Benchmark for DyRuAsO (P4/nmm)

### Lattice constant a
| source | value | notes |
|---|---|---|
| PBEsol | 3.99 Å | calculated |
| experiment | 4.017 Å | 295 K, diffraction |
| experiment | 4.022 Å | - |

### Volume
| source | value | notes |
|---|---|---|
| SOGGA | 15.73 Å³/atom | calculated |
| r2SCAN | 16.5 Å³/atom | calculated |
| HSE06 | 16.3 Å³/atom | calculated |
| PET-OMat-S (machine-learned potential) | 16.48 Å³/atom | calculated |
| PBEsol | 15.93 Å³/atom | calculated |
| experiment | 16.20 Å³/atom | 295 K, diffraction |

### Lattice constant c
| source | value | notes |
|---|---|---|
| PBEsol | 8.004 Å | calculated |
| experiment | 8.033 Å | 295 K, diffraction |
| experiment | 8.05 Å | - |